formula, space group, case, theory, remark, result, observed
tetragonal AgMgCdInTe4, "I-4, no. 82", -, r2SCAN+rVV10, -, K0 42 GPa, -
2H-CuAlO2, P63/mmc, -, r2SCAN+rVV10, -, K0 192 GPa, CuAlO2 (R-3m): bulk modulus 200 GPa (high-pressure X-ray diffraction)
Mg3BeSe4, I-42m, -, HSE06+D3, -, magnetic moment per atom 0.00 μB per atom, -
RbK2TbV2O8, P-3m1, -, r2SCAN+rVV10, 4f moments left out, magnetic moment per atom 0.00 μB per atom, -
Rb3As, P63/mmc, (10-10) surface, RPBE, relaxed again to a volume 13% larger than its try's, RPBE-calculated hydrogen adsorption energy ΔE_H* -0.23 eV; RPBE-calculated oxygen adsorption energy ΔE_O* 0.44 eV; RPBE adsorption energy difference E_ads(H) − E_ads(O) -0.67 eV, -
tetragonal Nb3B2, "P4/mbm, no. 127", (100)-oriented surface, r²SCAN, -, E_vac − EF 3.85 eV, Nb3B2 (P4/mbm): work function 3.3 eV (thermionic emission)
hexagonal Ho6FeSb2, "P-62m, no. 189", -, r²SCAN, -, density 8.96 g/cm^3; energy relative to competing phases 2 meV per atom; DOS at the Fermi level 0.79 per eV per atom, "density 9.019 g/cm³ (Fe2P type, X-ray density, powder XRD Rietveld)"
orthorhombic Ti6SiN4, "Cmcm, no. 63", neutral N monovacancy (VN), r²SCAN, -, vacancy-induced change in total magnetic moment 0.00 μ_B, -
hexagonal HgP2, "P6_3/mmc, no. 194", -, optB86b-vdW, -, ΔHf 0.02 eV atom⁻¹, -
ScGa3(NO2)4(NO3)16, I-4, (110) surface, r2SCAN+rVV10, -, γ_surf 0.18 J/m², -
SrAs2O4, C2/m, -, r2SCAN+rVV10, -, magnetic moment per atom 0.00 μB per atom, -
trigonal Bi4GeSe7, "P-3m1, no. 164", -, r2SCAN+D4, -, mean atomic volume 28.2 Å^3/atom, -